Computed values

1. BiSnO2I [I4mm]: DFT (LDA) theoretical smallest direct gap 1.849 eV
2. InCd2Co4Mn [Pmmm]: DFT-PBEsol volume 13.6 A^3/atom
3. K3GaP2O8 [C2/m]: DFT-PBEsol G_VRH 38.89 GPa, isotropic Young's modulus in the Voigt–Reuss–Hill (VRH) scheme 99.36 GPa, νH 0.277, vL (polycrystal) 6.079 km s⁻¹, vt (polycrystal) 3.374 km s⁻¹
4. NaCl-type ZnSe: DFT-PBEsol DOS near EF (about ±0.2 eV) 0.353 states/eV per atom, average electron speed at the Fermi level 4.910 10⁵ m/s
5. SnAg2MgSSe3 [Cm]: DFT-PBEsol (remark: doubtful: the gap is so narrow that the bands may be crossed or inverted) theoretical energy gap 0.06 eV
6. PbMn3 [P4mm]: DFT-HSE06 total magnetic moment per atom 0.00 μB per atom
7. GeSi5 [I-4m2]: HISS theoretical energy gap 1.38 eV
8. TiBaN2 [I-42d]: DFT-r2SCAN formation energy from the elements -1.51 eV atom⁻¹
9. SrCu3Zn2 [P6/mmm], on the lattice of SrRh3Zn2: r2SCAN+rVV10 DOS near EF (about ±0.2 eV) 0.332 states/eV per atom
10. GeC [R-3m], -0.5% equibiaxial strain in (0001): SCAN+rVV10 strain energy 0.860 meV/atom, avg. in-plane stress (+ = tension) -2.474 GPa
11. ScK3Br6 [C2/m]: MACE-MPA-0+D3(BJ) (machine-learned potential) volume 34.7 A^3/atom
12. Ge2HfO4 [P42/mbc]: MACE-MPA-0 (machine-learned potential) volume 16.5 A^3/atom
13. A15 IrMo3, at 7.5 GPa: DFT (LDA) lowest q = 0 optical phonon frequency ν_opt (minus sign if imaginary) 92.75 cm^-1
14. Ta5TiC6 [P-3m1]: DFT-HSE06 (remark: doubtful: it includes the strain energy of another functional's geometry) formation energy from the elements -0.81 eV atom⁻¹
15. Sr2CuO3 [Immm], -1% uniaxial strain along [001]: PET-MAD-S 1.6 (machine-learned potential) (remark: without LO-TO splitting) top zone-centre optical mode 510 cm^-1
16. La4Ba3O9 [R3]: MGGAC conduction-band effective mass 0.76 m₀
17. YbOCl [R-3m], at 4 GPa: r2SCAN+D3(BJ) (remark: without LO-TO splitting) top zone-centre optical mode 479 cm^-1
18. ZrRhPdCu [Pmmm]: r2SCAN+D3(BJ)-ATM formation energy from the elements -0.66 eV atom⁻¹
19. ordered SrLaAgSe0.5S2.5 [Cm]: DFT-r2SCAN formation energy from the elements -1.87 eV atom⁻¹
20. Zn2MgSe3 [I-4m2], biaxially strained by -3% in the (001) plane, cell otherwise fixed: WC strain energy 19.75 meV/atom, avg. in-plane stress (+ = tension) -4.353 GPa
21. Te [P3121], at 1.5 GPa: B1WC volume 31.1 A^3/atom [experimental value: Te (P3221) at ambient pressure: volume 33.77 Å³/atom (diffraction)]
22. CuAu2Sc3 [P4/mmm]: SevenNet-0 (machine-learned potential) bulk elastic modulus 97 GPa
23. KAlS2 [I-42d]: DFT-r2SCAN (remark: doubtful) directional harmonic mean hole mass ⟨1/mh*⟩⁻¹ 1.315 m₀
24. FeB [Cmcm], +1.2% equibiaxial strain in (001): DFT-r2SCAN lowest q = 0 optical phonon frequency ν_opt (minus sign if imaginary) 238.5 cm^-1